First-principles data

orthorhombic ZrNb₂Si₆ (C222) / PBE / shear modulus μ 127 GPa / Young's modulus 301 GPa
monoclinic Be₂(SO₄)F₂ (C2) / PBE / net magnetic moment μ 0.00 μB/atom
monoclinic LiNiO₂ (P2/c), double counting: following, kelvin: 600 / PBEsol+DMFT at 600 K / magnetic-ion share of the DOS at whichever edge of that gap has the smaller share 1 %
trigonal Ti₃Cu₂P₄ (P3̄m1) / r2SCAN / B0 142 GPa
cubic WN (Fm3̄m) / r2SCAN / volume 10.2 Å³ per atom; vs expt.: WN (P-6m2): volume = 10.23 Å³/atom (diffraction)
orthorhombic SrMgScF₇ (Cmc2₁) / r2SCAN+rVV10 / volumetric mass density 3.42 g/cc / energy relative to the most stable decomposition products 42 meV per atom / cohesive energy 5.56 eV/atom
triclinic CaDyV₂O₆ (P1̄) / r2SCAN+U / volume 11.0 Å³ per atom
rhombohedral AlSeCl₇ (R3m) / r2SCAN+rVV10 / heat of formation -1.10 eV/atom
YMnPd2Sb2 (P-4m2) / PBE / volumetric mass density 7.44 g/cc / energy relative to the most stable decomposition products 84 meV per atom / cohesive energy 4.11 eV/atom / density of states at the Fermi energy 0.27 per eV per atom
hexagonal LiScAsH (P6̄m2) / PBE / volumetric mass density 4.13 g/cc / cohesive energy 3.51 eV/atom
monoclinic CaLa₂NiO₆ (P2₁/c) / r2SCAN+U / volumetric mass density 6.14 g/cc / energy relative to the most stable decomposition products 53 meV per atom
tetragonal ordered Cs₀.₅Li₀.₅F (I4̄2d) / r2SCAN+rVV10 / net magnetic moment μ 0.00 μB/atom
monoclinic MgV₂F₆ (P2₁) / r2SCAN+U / maximum local magnetic moment 2.28 μB / magnetic polarization J 0.00 T / energy gain of the FM state over the most stable alternative spin configuration -8.8 meV per magnetic atom
hexagonal CsLaO₂ (P6₃/mmc) / PBE / volumetric mass density 5.86 g/cc / cohesive energy 5.35 eV/atom
orthorhombic Li₂CuF₄ (Cmce) / r2SCAN / maximum local magnetic moment 0.73 μB / magnetic polarization J 0.00 T / energy gain of the FM state over the most stable alternative spin configuration -66.5 meV per magnetic atom
hexagonal Li₃Ca₃AsP₂ (P6̄2m) / r2SCAN / shear modulus μ 43 GPa / Young's modulus 101 GPa